Simulation summary

CAM-B3LYP gives ZrCdF<sub>6</sub> in P-31c (-1.5% biaxial (0001) strain at constant perpendicular cell length) a calculated smallest direct gap of 11.36 eV. PET-OMAD-S (machine-learned potential) predicts that CaAuIn in Pnma (at 3 GPa) has a volume of 22 Å³ per atom. As measured, CaAuIn (Pnma) at ambient pressure has a volume of 23.72 Å³/atom (diffraction). r2SCAN-L predicts that C<sub>16</sub>H<sub>11</sub>BrO in P2<sub>1</sub>/c (1.5 GPa) has a calculated smallest direct gap of 1.916 eV. r2SCAN gives TiCuCdSe<sub>4</sub> in I-4 a lattice constant a of 5.625 Å, a lattice constant c of 11.55 Å, a density of 4.904 g/cm³ and a mean distance to the nearest neighbour of 2.436 Å. MS0 predicts that Fe<sub>2</sub>SrSe<sub>6</sub> in P-31m (1.5 GPa) has a density of states within about 0.2 eV of the Fermi level of 0.446 states/eV per atom, a spin polarisation near the Fermi level of -26.53 % and a largest spin moment on one atom of 1.724 μB. r2SCAN gives V4ZnC2As in P-6m2 (-1.5% uniaxial strain along [11-20]) a volume of 12 Å³ per atom. PBEsol predicts that Fe<sub>3</sub>B in I-42m (+3% biaxial (001) strain at constant perpendicular cell length) has a calculated band gap of 0.0 eV. r2SCAN predicts that Sr<sub>2</sub>Cs<sub>2</sub>AsSb in P4mm (remark: without LO-TO splitting) has a highest zone-center phonon frequency of 145 cm⁻¹. mTASK predicts that C<sub>4</sub>S<sub>6</sub> in P2<sub>1</sub>/c ((010)-plane biaxial strain: -1%) has a calculated band gap of 2.5 eV. PBEsol predicts that PrNiSi in I41md has a net magnetic moment of 0.6 μB per atom. HSE06 gives Rb<sub>2</sub>CsI<sub>3</sub>Br<sub>6</sub> in C2/m a calculated smallest direct gap of 3.017 eV. PBEsol gives GaAgSe<sub>2</sub> in P-4m2 a density of 5.731 g/cm³ and a mean distance to the nearest neighbour of 2.479 Å. In experiments on GaAgSe2 (chalcopyrite, I-42d), the density is 5.84 g/cm³ (X-ray). HSE06 predicts that UCo2Ge2 in I4/mmm (+1.6% biaxial strain in the (001) plane) has a calculated band gap of 0.0 eV. Measurements on unstrained UCo2Ge2 (LT, ThCr2Si2 type, I4/mmm) find a band gap of 0 eV (a metal, no gap). AM05 gives ScPd2Ga7 in I4/mmm a density of states within about 0.2 eV of the Fermi level of 0.276 states/eV per atom. PET-OMAD-S (machine-learned potential) predicts that Sb<sub>2</sub>PBi in I-42d has a formation energy of 0.2 eV per atom. PBEsol predicts that PbGe<sub>3</sub>Si<sub>14</sub>C<sub>2</sub> in Pm ((100)-plane biaxial strain: +2%) has an energy relative to the unstrained cell of 9.197 meV/atom and a mean in-plane stress, positive in tension of 3.802 GPa. PET-OMat-S (machine-learned potential) gives Co5NiIn6 in Cmmm a formation energy of 0.1 eV per atom. HSE06 predicts that In<sub>2</sub>SrBa<sub>2</sub>As<sub>4</sub> in C2/m ((001)-plane biaxial strain: +1.6%) has a longest distance from In to its first shell of neighbours of 2.858 Å and a strain normal to the (001) plane of -0.956 %. TM predicts that Al<sub>3</sub>Pt<sub>2</sub> in P-3m1 (+2.25% shear, axes [0001] and [1-100]) has a density of states within about 0.2 eV of the Fermi level of 0.174 states/eV per atom, an energy relative to the unstrained cell of 2.045 meV/atom and a shear stress of 1.847 GPa. PBEsol gives AlRhU in P-62m (uniaxially strained by +1.5% along [0001]) a net magnetic moment of 0.6 μB per atom. Experimentally, AlRhU (P-62m) has a net moment of 0.35 μB/atom (at 2 K, by magnetometry, on a single crystal). r2SCAN+D3(BJ) gives Li<sub>2</sub>TeCl<sub>6</sub> in P-31c a mean electron effective mass of 1.67 electron masses. PET-OMAD-S (machine-learned potential) predicts that Ta<sub>2</sub>TiGeC<sub>4</sub> in R3m has an elastic constant C11 of 400.5 GPa, an elastic constant C12 of 194.2 GPa, an elastic constant C13 of 136.8 GPa, an elastic constant C33 of 437.6 GPa and an elastic constant C44 of -26.48 GPa. PBEsol predicts that Zr<sub>3</sub>HfSi<sub>2</sub>Ge<sub>2</sub> in Pm (at the lattice parameters of HfTi<sub>3</sub>Si<sub>2</sub>Ge<sub>2</sub>) has a calculated band gap of 0.0 eV. HSE06 gives Mg<sub>3</sub>Hg<sub>2</sub>S<sub>4</sub>Se in R3m a calculated band gap of 1.5 eV.